r2SCAN gives LaSr2F8 (Immm, no. 71) a rate of change of the band gap with pressure of -22.1 meV/GPa, a calculated derivative of the band gap with respect to ln V of 1.63 eV, a calculated hydrostatic deformation potential of the lowest direct gap (dE/d ln V) of 1.73 eV, a relative change in magnetic moment per unit volumetric strain, (dM/M)/(dV/V) of 0.04 and a B of 73.7 GPa.

r2SCAN+U predicts that VSc2FeO6 (P1, no. 1) has a rate of change of the band gap with pressure of -15.3 meV/GPa, a calculated derivative of the band gap with respect to ln V of 2.63 eV, a calculated hydrostatic deformation potential of the lowest direct gap (dE/d ln V) of 2.61 eV, a relative change in magnetic moment per unit volumetric strain, (dM/M)/(dV/V) of 0.18 and a B of 172 GPa.

r2SCAN+rVV10 predicts that CdHgSe2 (I-42d, no. 122) has a rate of change of the band gap with pressure of 32.1 meV/GPa, a calculated derivative of the band gap with respect to ln V of -1.72 eV, a calculated hydrostatic deformation potential of the lowest direct gap (dE/d ln V) of -1.72 eV and a B of 53.8 GPa.

r2SCAN+rVV10 gives ZnSr2As2 (Ibam, no. 72) a rate of change of the band gap with pressure of -19.5 meV/GPa, a calculated derivative of the band gap with respect to ln V of 0.99 eV, a calculated hydrostatic deformation potential of the lowest direct gap (dE/d ln V) of 1.01 eV and a B of 50.8 GPa.

r2SCAN+U+rVV10 gives MoCoSeO6 (P2_12_12, no. 18) a rate of change of the band gap with pressure of -44.3 meV/GPa, a calculated derivative of the band gap with respect to ln V of 2.51 eV, a calculated hydrostatic deformation potential of the lowest direct gap (dE/d ln V) of 2.03 eV, a relative change in magnetic moment per unit volumetric strain, (dM/M)/(dV/V) of 0.05 and a B of 56.6 GPa.

r2SCAN predicts that Nb3Sb2Te5 (I-43m, no. 217) has a rate of change of the band gap with pressure of 8.9 meV/GPa, a calculated derivative of the band gap with respect to ln V of -0.88 eV and a B of 98.3 GPa.

r2SCAN predicts that Mg2Na3SbO6 (C2/m, no. 12) has a rate of change of the band gap with pressure of 61.7 meV/GPa, a calculated derivative of the band gap with respect to ln V of -6.54 eV, a calculated hydrostatic deformation potential of the lowest direct gap (dE/d ln V) of -5.95 eV and a B of 106 GPa.

r2SCAN predicts that Sr3OS2 (C2/c) has a rate of change of the band gap with pressure of -48.8 meV/GPa, a calculated derivative of the band gap with respect to ln V of 2.56 eV, a calculated hydrostatic deformation potential of the lowest direct gap (dE/d ln V) of 3.08 eV and a B of 52.4 GPa.

r2SCAN predicts that HfZr2N4 (Cmcm) has a rate of change of the band gap with pressure of -10.8 meV/GPa, a calculated derivative of the band gap with respect to ln V of 2.55 eV, a calculated hydrostatic deformation potential of the lowest direct gap (dE/d ln V) of 2.95 eV and a B of 236 GPa.

r2SCAN+rVV10 gives KInP (C2/m) a rate of change of the band gap with pressure of 68.8 meV/GPa, a calculated derivative of the band gap with respect to ln V of -2.21 eV, a calculated hydrostatic deformation potential of the lowest direct gap (dE/d ln V) of -3.84 eV and a B of 32.1 GPa.

r2SCAN+U gives VZrO4 (I4_1/a, no. 88) a rate of change of the band gap with pressure of -10.0 meV/GPa, a calculated derivative of the band gap with respect to ln V of 2.09 eV, a calculated hydrostatic deformation potential of the lowest direct gap (dE/d ln V) of 2.09 eV, a relative change in magnetic moment per unit volumetric strain, (dM/M)/(dV/V) of 0.22 and a B of 210 GPa.

r2SCAN predicts that CsS2O4 (P2_1/c, no. 14) has a rate of change of the band gap with pressure of 54.9 meV/GPa, a calculated derivative of the band gap with respect to ln V of -0.72 eV, a calculated hydrostatic deformation potential of the lowest direct gap (dE/d ln V) of -0.71 eV and a B of 13.2 GPa.

r2SCAN+rVV10 gives BaSr5As4 (C2/m) a rate of change of the band gap with pressure of -124 meV/GPa, a calculated derivative of the band gap with respect to ln V of 3.92 eV, a calculated hydrostatic deformation potential of the lowest direct gap (dE/d ln V) of -0.32 eV and a B of 31.7 GPa.

r2SCAN+rVV10 gives C14H8ClCuN5O4 (Cc, no. 9) a rate of change of the band gap with pressure of -28.1 meV/GPa, a calculated derivative of the band gap with respect to ln V of 0.43 eV, a calculated hydrostatic deformation potential of the lowest direct gap (dE/d ln V) of 0.70 eV and a B of 15.5 GPa.

r2SCAN gives AlN (Fm-3m, no. 225) a rate of change of the band gap with pressure of 36.8 meV/GPa, a calculated derivative of the band gap with respect to ln V of -10.2 eV, a calculated hydrostatic deformation potential of the lowest direct gap (dE/d ln V) of -15.0 eV and a B of 276 GPa. Measurements on AlN (Fm-3m) find a bulk modulus of 295 GPa (powder, diamond anvil cell equation of state). Measurements on AlN (wurtzite, P63mc) find a pressure slope of the gap of 49 meV/GPa.

r2SCAN gives Mg2K3H7 (I4/mmm, no. 139) a rate of change of the band gap with pressure of 93.3 meV/GPa, a calculated derivative of the band gap with respect to ln V of -2.64 eV, a calculated hydrostatic deformation potential of the lowest direct gap (dE/d ln V) of -1.31 eV and a B of 28.3 GPa.

r2SCAN predicts that chalcopyrite BeSiN2 has a rate of change of the band gap with pressure of 1.0 meV/GPa, a calculated derivative of the band gap with respect to ln V of -0.25 eV, a calculated hydrostatic deformation potential of the lowest direct gap (dE/d ln V) of -0.25 eV and a B of 238 GPa.

r2SCAN predicts that Rh2Ba3O9 (R-3c, no. 167) has a rate of change of the band gap with pressure of -13.8 meV/GPa, a calculated derivative of the band gap with respect to ln V of 1.08 eV, a calculated hydrostatic deformation potential of the lowest direct gap (dE/d ln V) of 1.20 eV, a relative change in magnetic moment per unit volumetric strain, (dM/M)/(dV/V) of 0.36 and a B of 78.8 GPa.

r2SCAN+U predicts that CaV4O10 (Pmm2) has a rate of change of the band gap with pressure of -27.8 meV/GPa, a calculated derivative of the band gap with respect to ln V of 1.16 eV, a calculated hydrostatic deformation potential of the lowest direct gap (dE/d ln V) of 0.99 eV, a relative change in magnetic moment per unit volumetric strain, (dM/M)/(dV/V) of 0.22 and a B of 41.8 GPa.

r2SCAN gives CuAgSr2F8 (P-1, no. 2) a rate of change of the band gap with pressure of -3.2 meV/GPa, a calculated derivative of the band gap with respect to ln V of 0.15 eV, a calculated hydrostatic deformation potential of the lowest direct gap (dE/d ln V) of -0.08 eV, a relative change in magnetic moment per unit volumetric strain, (dM/M)/(dV/V) of 0.09 and a B of 47.7 GPa.

r2SCAN predicts that delta1-ZnLiPO4 has a rate of change of the band gap with pressure of 50.7 meV/GPa, a calculated derivative of the band gap with respect to ln V of -2.96 eV, a calculated hydrostatic deformation potential of the lowest direct gap (dE/d ln V) of -2.70 eV and a B of 58.4 GPa.

r2SCAN gives SrSe2O5 (P-1, no. 2) a rate of change of the band gap with pressure of -14.8 meV/GPa, a calculated derivative of the band gap with respect to ln V of 0.47 eV, a calculated hydrostatic deformation potential of the lowest direct gap (dE/d ln V) of 0.16 eV and a B of 32.0 GPa.

r2SCAN+rVV10 predicts that C14H16CuN8O10 (P-1, no. 2) has a rate of change of the band gap with pressure of -88.5 meV/GPa, a calculated derivative of the band gap with respect to ln V of 1.87 eV, a calculated hydrostatic deformation potential of the lowest direct gap (dE/d ln V) of 1.73 eV and a B of 21.1 GPa.

r2SCAN gives V4O13As2 (P1, no. 1) a rate of change of the band gap with pressure of -7.3 meV/GPa, a calculated derivative of the band gap with respect to ln V of 0.78 eV, a calculated hydrostatic deformation potential of the lowest direct gap (dE/d ln V) of 0.48 eV, a relative change in magnetic moment per unit volumetric strain, (dM/M)/(dV/V) of 0.24 and a B of 107 GPa.